compound & space group & system & functional & remark & result & experiment \\
\hline
BaSiP2O8 & C2/m, no. 12 & uniaxially strained by -2% along [010] & AK13 & - & average electronic part of the relative permittivity 2.603; static refractive index n(0) averaged over directions 1.613 & - \\
Hg3ZnSeTe3 & R3m, no. 160 & - & DFT-HSE06 & - & ΔH_f -0.36 eV atom⁻¹ & - \\
GeSnO4 & Pmmm & - & DFT-PBEsol & - & volume 10.9 Å^3/atom & - \\
Al5ScN6 & P-4m2, no. 115 & (110) plane strained biaxially by -1.6% & DFT-HSE06 & - & calculated E_g 3.80 eV & - \\
aluminium nitride (AlN) & P63/mmc, no. 194 & - & N12 & - & calculated minimum vertical band gap 5.430 eV & AlN (F-43m): smallest direct gap = 5.93 eV (film, spectroscopic ellipsometry) \\
Ti2Ba3S6 & I4/mmm, no. 139 & (001) plane strained biaxially by +0.5% & MACE-MPA-0 (machine-learned potential) & - & lowest zone-centre optic mode frequency (negative when imaginary) 42.56 cm-1 & - \\
AgBa4As & P2/m, no. 10 & - & HSE06+D3(BJ) & - & mean density of states in a window of roughly ±0.2 eV centred on E_F 0.729 states/eV per atom & - \\
Li2O & Pnma & - & DD-r2SCANH & - & calculated minimum vertical band gap 9.443 eV & - \\
Nb4GaSiN2 & P-6m2 & - & DFT-PBEsol & without LO-TO splitting & top zone-centre optical mode 544 cm-1 & - \\
CsRbH2Br4 & I422 & - & r2SCAN0+SOC & - & calculated E_g 6.48 eV & - \\
Cd4HgSeTe4 & R3m, no. 160 & - & DFT-PBEsol & - & lowest zone-centre optic mode frequency (negative when imaginary) 18.16 cm-1 & - \\
Zr3HfO & Pm-3m, no. 221 & - & DFT-r2SCAN & - & mean density of states in a window of roughly ±0.2 eV centred on E_F 0.703 states/eV per atom; shear modulus (VRH average) 75.95 GPa; Young's modulus E in the Hill approximation 192.3 GPa; elastic stiffness c11 213.7 GPa; elastic stiffness c12 98.53 GPa; elastic stiffness c44 91.39 GPa & - \\
GaCu3 & Pm-3m, no. 221 & - & optB88-vdW & - & lowest zone-centre optic mode frequency (negative when imaginary) 138.9 cm-1 & - \\
Sn2Zn2CaSr & P3m1, no. 156 & - & HSE12s & doubtful: it relaxed to a cell whose proportions differ from the given one's by over 8% & volume 27.1 Å^3/atom & - \\
Cu2STe & P-4m2 & +2.4% biaxial strain in the (100) plane & DFT (LDA) & - & mean density of states in a window of roughly ±0.2 eV centred on E_F 0.658 states/eV per atom; Fermi velocity averaged over the Fermi surface 4.500 10⁵ m/s; strain energy 4.577 meV/atom; mean in-plane normal stress in the tension-positive convention 1.333 GPa & - \\
L10 FeNi & P4/mmm, no. 123 & +1.5% (110) biaxial strain, out-of-plane dimension fixed & LDA+SOC & - & total magnetic moment per atom 1.61 Bohr magnetons per atom & unstrained Fe0.5Ni0.5 (alloy, Fm-3m): saturation moment per atom = 1.65 μB (magnetisation) \\